Crystal	Space group	System	Functional	V/N [Å3/atom]	measured
MgTaRu2	Fm-3m	-	PBEsol	14.9	-
Mg2ZnC3N6	C2/m	under 4 GPa	MACE-MPA-0 (machine-learned potential)	11.0	-
Rb4HCl3	Cmmm	-	PET-MAD-S 1.6+D3(BJ) (machine-learned potential)	33.6	-
3C-SiC	-	biaxially strained by +3% in the (111) plane	WC	11.0	unstrained SiC (F-43m): volume = 10.35 Å³/atom (diffraction)
eta-Ti3N2	R-3m	-	LDA	10.7	-
Rh2GeSb	Pmc21	-	PET-OMAD-S (machine-learned potential)	16.7	-
Cu2AgAu	P2/m	-	MS-PBEl	14.5	-
ordered BCl1.5I1.5	P-6	-	optPBE-vdW	36.2	-
Nb6Pt3CuNi2	C2/m	at 10 GPa	PBEsol	14.4	-
InAl2NAs2	Imm2	-	HSE06	19.6	-
AuTlI2Br2	C2/c	-	r²SCAN+rVV10	35.7	-
Si2CSn	Fmm2	biaxially strained by +3% in the (010) plane	PBEsol	19.3	-
Ag4SnSb	P4/mmm	-	r²SCAN	20.4	-
HfSe2	P63mc	-	rVV10	26.1	-
Bi2GeO5	Cmc21	biaxially strained by +1.5% in the (100) plane	PBEsol	14.7	unstrained Bi2GeO5 (Cmc21): volume = 14.46 Å³/atom (diffraction)
YMnFeGe2	I-4m2	-	PET-OMat-S (machine-learned potential)	16.6	-
Zr3GeO8	I-42m	-	HSE06	10.9	volume = 10.91 Å³/atom (diffraction)
Li2AlBS4	I-4	-	MACE-MPA-0+D3(BJ) (machine-learned potential)	16.8	-
Co2Si	Fm-3m	biaxially strained by +1% in the (001) plane	LDA	11.6	unstrained Co2Si (Pnma): volume = 10.89 Å³/atom (diffraction)
Al4AsSb3	Pmm2	-	OFR2	27.4	-
BaVBiO6	P312	-	MS1	16.0	-
ordered Ga0.75Al0.25P	P-4m2	-	PET-OMat-S (machine-learned potential)	20.9	-
ZnHgSSe	Cc	-	r²SCANh	24.0	-
BaBiO2I	I4mm	-	MACE-MPA-0 (machine-learned potential)	25.0	BaBiO2I (Cmcm): volume = 24.69 Å³/atom (diffraction)
LiH	R3m	-	PET-MAD-S 1.6 (machine-learned potential)	8.1	LiH (Fm-3m): volume = 8.45 Å³/atom (diffraction)
Co2Pt2Al	C2/m	-	MACE-MPA-0 (machine-learned potential)	13.5	-
IrRh3	Pmmm	-	PET-OMAD-S (machine-learned potential)	13.6	-
SrCa4CdTe6	C2/m	-	rev-vdW-DF2	32.4	-
Ni4MgIn5Sn2	P-42m	-	PET-OMat-S (machine-learned potential)	20.0	-
Mo2CuAl	I4/mmm	-	PET-OMAD-S (machine-learned potential)	14.2	-
rutile WO2	P42/mnm	-	PET-OMAD-S (machine-learned potential)	11.0	WO2 (P21/c): volume = 11.09 Å³/atom (diffraction)
Li2MgSnSe4	P2/m	-	r²SCAN	21.0	-